First-principles data

We ran DFT-PBEsol on Ca3P2 in P-3m1 (+2% [11-20] uniaxial strain) and found that its reciprocal of the direction-averaged inverse hole effective mass is 0.368 m0, its strain-induced change in total energy is 0.788 meV atom⁻¹ and its σ (uniaxial, tension positive) is 0.530 GPa.
When ordered W0.5Mo0.5N in P-6m2 is calculated with DFT-PBEsol, the density of electronic states g(E) within roughly 0.2 eV on either side of the Fermi level is 0.541 states/eV per atom and the average electron speed at the Fermi level is 6.212 10⁵ m/s.
We ran DFT (LDA) on SnCuO2 in P4mm (remark: doubtful: it relaxed to a cell whose proportions differ from the given one's by over 8%) and found that its E_f is -1.01 eV/atom.
We ran DFT (LDA) on GaAl5P3As3 in P3m1 (-1% equibiaxial strain in (0001)) and found that its average volume per atom is 20.8 A^3/atom.
When LiBiO3 in R3 is calculated with SevenNet-l3i5 (machine-learned potential), the average volume per atom is 13.2 A^3/atom.
When CoNiO2 in R-3m is calculated with rigid-ion Morse (force field), the average volume per atom is 9.4 A^3/atom.
We ran DFT-PBEsol on CdHgBe2S4 in P3m1 (+1.5% uniaxial strain along [0001], other dimensions held) (remark: doubtful) and found that its static dielectric constant κ is 12.1.
We ran DFT-PBEsol on Zn4SnSiO8 in I-4 (-1% equibiaxial strain in (110)) and found that its unit-cell parameter c is 6.675 Å, its calculated density is 5.220 g cm⁻³, its average nearest-neighbor distance ⟨d_NN⟩ is 1.832 Å, its shortest bond length from Zn to its first coordination sphere is 1.924 Å, its longest Zn bond length in the first coordination shell is 1.995 Å and its out-of-plane strain normal to (110) is 1.018 %.
We ran hybrid DFT (HSE06) on ordered Ge0.25Si0.75 in P3m1 (+2% biaxial strain in (10-10), no Poisson relaxation) and found that its calculated direct band gap is 1.150 eV.
When HfSnO4 in Cmmm (+1.2% [100] uniaxial strain) is calculated with DFT-PBEsol, the longest O bond length in the first coordination shell is 2.098 Å and the average strain perpendicular to the loading direction is -0.177 %.
We ran hybrid DFT (HSE06) on Mg4GeSnO8 in P2/m (in the Mg4HfSnO8 lattice) and found that its calculated band gap is 4.25 eV.
When WCrO6 in Cmm2 (under +3.6% shear between [010] and [001]) is calculated with PET-OMAD-S (machine-learned potential), the strain-induced change in total energy is 2.491 meV atom⁻¹ and the τ is 1.711 GPa.
When ZnAl2P2I2 in P1 is calculated with DFT (r2SCAN) (remark: doubtful: it includes the strain energy of another functional's geometry), the energy measured from that of the C2 ordering with an unlike-pair fraction of 50% is 10.13 meV atom⁻¹.
We ran SCAN on GeSn5N8 in F-43m (-3% uniaxial strain along [001]) and found that its average volume per atom is 12.5 A^3/atom.
We ran DFT-PBEsol on SrZrNi4P4 in C2/m (-0.5% equibiaxial strain in (100)) and found that its cell length a is 10.11 Å, its cell parameter along the b axis is 3.791 Å, its unit-cell parameter c is 7.638 Å, its calculated density is 6.576 g cm⁻³, its average nearest-neighbor distance ⟨d_NN⟩ is 2.342 Å and its shortest bond length from Sr to its first coordination sphere is 2.957 Å.
We ran PET-OMat-S (machine-learned potential) on Nb5C2N3 in R-3m and found that its lowest Γ-point phonon frequency excluding acoustic modes (imaginary reported as negative) is 79.30 cm⁻¹.
We ran DFT-PBE on FeCoAl2As2 in R-3m (-1% equibiaxial strain in (11-20)) and found that its density of electronic states g(E) within roughly 0.2 eV on either side of the Fermi level is 0.651 states/eV per atom, its spin polarization P close to the Fermi level is -27.02 %, its maximum atom-resolved spin moment is 0.333 μ_B, its strain-induced change in total energy is 2.111 meV atom⁻¹ and its mean in-plane stress σ_∥ (positive = tensile) is -2.153 GPa.
We ran DFT (LDA) on AgGaSn in I4mm (+1% biaxial strain in the (001) plane) and found that its calculated band gap is 0.00 eV.
When MgCd2ZnS4 in P3m1 is calculated with DFT-PBEsol, the compression modulus is 63 GPa.
When RbNb2O5 in Cmmm (-1.5% equibiaxial strain in (001)) is calculated with DFT (r2SCAN), the average volume per atom is 12.4 A^3/atom.
When Ru2Ni in C2/m (-1.5% equibiaxial strain in (001)) is calculated with MACE-MPA-0 (machine-learned potential), the average volume per atom is 12.7 A^3/atom.
When PbSe2O5 in P21/c (uniaxially strained by -1.5% along [010], zero transverse strain) is calculated with HSE06@PBE, the calculated direct band gap is 4.520 eV.
We ran PBE+U on Sr3PdVO6 in R-3c and found that its maximum atom-resolved spin moment is 2.520 μ_B.
We ran DFT-PBE on SnSi3C2Ge2 in Cm (+0.5% equibiaxial strain in (010)) and found that its longest Ge bond length in the first coordination shell is 3.052 Å and its out-of-plane strain normal to (010) is -0.147 %.
We ran WC on ordered Ga0.25Al0.75N in P-43m and found that its average volume per atom is 10.7 A^3/atom.
When GeSiCSn in Cm (at 5 GPa) is calculated with AM05, the density of electronic states g(E) within roughly 0.2 eV on either side of the Fermi level is 0.324 states/eV per atom.
We ran DFT (LDA) on Na3SbAs2Cl2 in Fmm2 (at 3 GPa) and found that its density of electronic states g(E) within roughly 0.2 eV on either side of the Fermi level is 0.348 states/eV per atom.
We ran DFT-PBEsol on wurtzite BN (remark: without LO-TO splitting) and found that its highest phonon wavenumber at q = 0 (without LO–TO splitting) is 1116 cm⁻¹. When BN (hexagonal, AA' stacking, P63/mmc) is measured, the highest zone-centre phonon is 1367 cm⁻¹ (infrared spectroscopy).
When ordered Ge0.75Si0.25 in P63mc (under +3% shear between [0001] and [1-100]) is calculated with PBE0, the calculated direct band gap is 1.448 eV.
When Mo6PtAl in Pm-3 is calculated with SevenNet-0 (machine-learned potential), the compression modulus is 256 GPa.
We ran PW91 on Pt2NiCu9 in P4/mmm (remark: doubtful) and found that its density of electronic states g(E) within roughly 0.4 eV on either side of the Fermi level is 0.464 states/eV per atom.
We ran DFT-PBEsol on La4O3S3 in P2/m and found that its E_f is -2.68 eV/atom.